Simulation summary

Q: What does r2SCAN meta-GGA give for TiCo2Bi (Fm-3m) (remark: doubtful: the cell is unstable against strain in DFT)?
A: The compression modulus is 138 GPa.

Task: estimate the rev-vdW-DF2 result for Ge2Pb3C3Sn2 (P3m1).
Answer: electronic DOS in a window of about ±0.2 eV centered on the Fermi energy 0.230 states/eV per atom

Q: What does DFT (PBEsol) give for Ru (Fm-3m)?
A: The compression modulus is 345 GPa.
As measured, Ru (P63/mmc) has a bulk modulus of 320.8 GPa (300 K).

Task: estimate the MACE-MPA-0 (machine-learned potential) result for CuInPb2 (P4/mmm).
Answer: lowest q = 0 optical phonon frequency ν_opt (minus sign if imaginary) -43.72 cm⁻¹

Task: estimate the GW (G0W0@PBE) result for Pb2ZrTiO6 (Pmm2) (+1.5% biaxial strain in the (010) plane).
Answer: calculated direct gap E_g,dir 3.622 eV

Task: estimate the MACE-MPA-0 (machine-learned potential) result for LaP4Sr2Ta (C2/m).
Answer: compression modulus 65 GPa

Task: estimate the DFT (PBEsol) result for a sheet of Ta2PdSe6 (+1.6% uniaxial strain in its plane, at right angles to a shortest lattice vector, other dimensions held).
Answer: electronic DOS in a window of about ±0.2 eV centered on the Fermi energy 0.161 states/eV per atom, E(ε) − E(0) 2.093 meV per atom and uniaxial stress (tension positive) 1.231 N/m

Q: What does PET-OMAD-S (machine-learned potential) give for N6Ta5 (P63/mcm) (under uniaxial strain of +0.5% in the [11-20] direction)?
A: The atomic volume is 10.9 Å³ per atom.
Experiment gives unstrained N6Ta5 (P63/mcm) a volume of 10.92 Å³/atom (diffraction).

Task: estimate the DFT (PBEsol) result for K2LiVS4 (Fddd) (+2% biaxial strain in the (001) plane).
Answer: largest V–ligand distance in the first coordination shell 2.150 Å and ε_⊥ (normal to the (001) plane) -1.296 %

Q: What does vdW-DF2 give for Cu3Au-type Ni3Pt?
A: The electronic DOS in a window of about ±0.2 eV centered on the Fermi energy is 1.727 states/eV per atom, the spin polarization P close to the Fermi level is -76.48 %, the Hill shear modulus is 64.55 GPa, the VRH-averaged elastic modulus E is 170.5 GPa, the C11 is 209.2 GPa and the C12 is 133.3 GPa.

Task: estimate the r2SCAN meta-GGA result for Fe3Co4Ni2Si3 (P-3m1).
Answer: atomic volume 11.0 Å³ per atom

Task: estimate the DFT (PBE) result for LaLuO3 (Pnma) (+1.5% uniaxial strain along [010]).
Answer: atomic volume 14.8 Å³ per atom

Task: estimate the DFT (PBEsol) result for Mn3Mo3Sn2 (Pm).
Answer: electronic DOS in a window of about ±0.2 eV centered on the Fermi energy 0.828 states/eV per atom

Q: What does HSE03 give for InMo3Se3 (P63/m) (lattice parameters set to Mo3InTe3 values)?
A: The calculated energy band gap is 0.00 eV.
Experimentally, unstrained InMo3Se3 (P63/m) has a band gap of 0 eV (a metal, no gap).

Task: estimate the DFT (PBE) result for Ag2NiSn (Pmmn) (at a pressure of 5 GPa).
Answer: atomic volume 16.5 Å³ per atom

Q: What does PET-OMat-S (machine-learned potential) give for C2Cd2Co3Ni3 (P4mm) (biaxially strained by +1.5% in the (110) plane, cell otherwise fixed)?
A: The E(ε) − E(0) is 6.525 meV per atom and the mean in-plane stress (negative in compression) is 5.894 GPa.